First-principles data

Formula & Space group & Case & Theory & Remark & Result & experiment \\
\hline
AlInCdO₄ & R3m & Pb_Al defect, sublattice concentration 1/4 & AM05 & doubtful: it includes the strain energy of another functional's geometry & substitutional energy 5.63 eV & - \\
In₂MnO₄ & I4₁/amd & - & HSE & - & calculated largest energy gap near the Fermi level 2.335 eV; calculated highest occupied to lowest unoccupied eigenvalue gap 2.335 eV; highest spin moment of any atom 4.142 Bohr magnetons & - \\
YLa₅O₉ & P3m1 & Zr_La defect (site 1 of 5), 20% Zr-doped & GGA-PBE & - & cell parameter a 3.827 angstrom; unit-cell parameter c 18.10 angstrom; average distance from the dopant site to its 7 nearest neighbors 2.352 angstrom; relative change in mean atomic volume -5.147 % & - \\
Ti₃Hf₃N₄O₆ & Cm & V_Hf× defect (site 1 of 3), 48-atom supercell & GGA-PBEsol & doubtful: the moment doesn't fit the electron count, so bands are partly filled on this k-mesh & total magnetic moment per cell 1.69 Bohr magnetons; highest spin moment of any atom 0.534 Bohr magnetons & - \\
face-centered cubic hafnium & - & - & GGA-PBE & - & calculated band gap 0.00 eV & Hf (P63/mmc): band gap = 0 eV (a metal, no gap) \\
Na6S2O8FCl & Fm-3m & neutral Na interstitial, 36-atom cell & GGA-PBEsol & - & largest displacement magnitude among host-lattice atoms 0.793 angstrom & - \\
Pt2S3Te & P3m1 & - & MS2 & - & near-Fermi-level density of states (DOS, window half-width ≈ 0.4 eV) 0.198 states/eV per atom & - \\
osbornite (titanium nitride) & - & B_N defect, sublattice concentration 1/16 & GGA-PBE & - & near-Fermi-level density of states (DOS, window half-width ≈ 0.4 eV) 0.409 states/eV per atom & - \\
3C-germanium carbide & - & - & r2SCAN+rVV10 & - & B0 198 GPa & - \\
tungsten digermanide (WGe₂) & I4/mmm & Ga_Ge defect, sublattice concentration 1/18 & optB88-vdW & - & near-Fermi-level density of states (DOS, window half-width ≈ 0.4 eV) 0.294 states/eV per atom & - \\
orthorhombic platinum monogermanide & - & (001) surface, 6.2 Å thin film & SCAN & doubtful: it includes the strain energy of another functional's geometry & surface energy γ 1.21 J/m² & - \\
Al₄NiTi & Amm2 & (010) surface, 3.9 Å thin film & rSCAN & doubtful: it includes the strain energy of another functional's geometry & surface energy γ 1.52 J/m² & - \\
MoP & P63/mmc & (11-20) surface, 12.9 Å film & PET-OMAD-S (machine-learned potential) & - & surface energy γ 1.98 J/m² & - \\
SnNiCuAg & F-43m & (110) surface, 8.7 Å thin film & GGA-PBEsol & - & vacuum work function 4.52 eV & - \\
GaInSb₂ & P3m1 & - & PET-OMAD-S (machine-learned potential) & without LO-TO splitting & maximum zone-center phonon frequency (no LO-TO splitting) 197 cm^-1 & - \\
HfNF & F-43m & (110) surface, 5.4 Å thin film & HSE06@PBE & - & electron affinity (EA) 1.68 eV & - \\
HfZrO4 & P21/m & (001) surface, 14.3 Å film & GGA-PBEsol & doubtful: the cells may differ in a second way, such as a distortion that only some of them made, so their differences needn't come from the stated change & electron affinity (EA) 2.14 eV & - \\
Sn₂Sb₂Se₅ & Cm & (010) surface, 11.8 Å thin film & WC & - & surface energy γ 0.25 J/m² & - \\
Li6CdCl8 & Fm-3m & - & DFT-LDA & - & calculated band gap 3.88 eV & - \\
AuCd3 & Pm-3m & Pt substituting for Au, 1 in 8 & GGA-PBE & - & near-Fermi-level density of states (DOS, window half-width ≈ 0.4 eV) 0.248 states/eV per atom & - \\
VTiSi₄ & P2₁/m & Cr_V defect, sublattice concentration 1/4 & r²SCAN & - & near-Fermi-level density of states (DOS, window half-width ≈ 0.4 eV) 0.375 states/eV per atom; spin polarization P close to the Fermi level 6.34 %; total magnetic moment per cell 2.831 Bohr magnetons; highest spin moment of any atom 2.249 Bohr magnetons & - \\
PtNi & P-6m2 & (11-20) surface, 5.4 Å thin film & GGA-PBEsol & - & near-Fermi-level density of states (DOS, window half-width ≈ 0.2 eV) 1.845 states/eV per atom; spin polarization P close to the Fermi level -61.93 %; highest spin moment of any atom 0.855 Bohr magnetons & - \\
Mg3ZnCd4S8 & Pm & - & GGA-PBE & doubtful: it includes the strain energy of another functional's geometry & energy of mixing ΔE_mix (reference states: Mg₃Zn₅S₈ and Mg₃Cd₅S₈, both in space group Pm) 7.185 meV atom⁻¹ & - \\
InAg₂ & R-3m & (11-20) surface, 6.3 Å thin film & r²SCAN & doubtful: it includes the strain energy of another functional's geometry & surface energy γ 0.65 J/m² & - \\